DFT results

Calculations on orthorhombic CaV2O(PO4)2 [Pnma] with r2SCAN+U yield a volume per atom of 12.0 Å3/atom. When CaV2O(PO4)2 (Pnma) is measured, the volume is 11.91 Å³/atom (diffraction).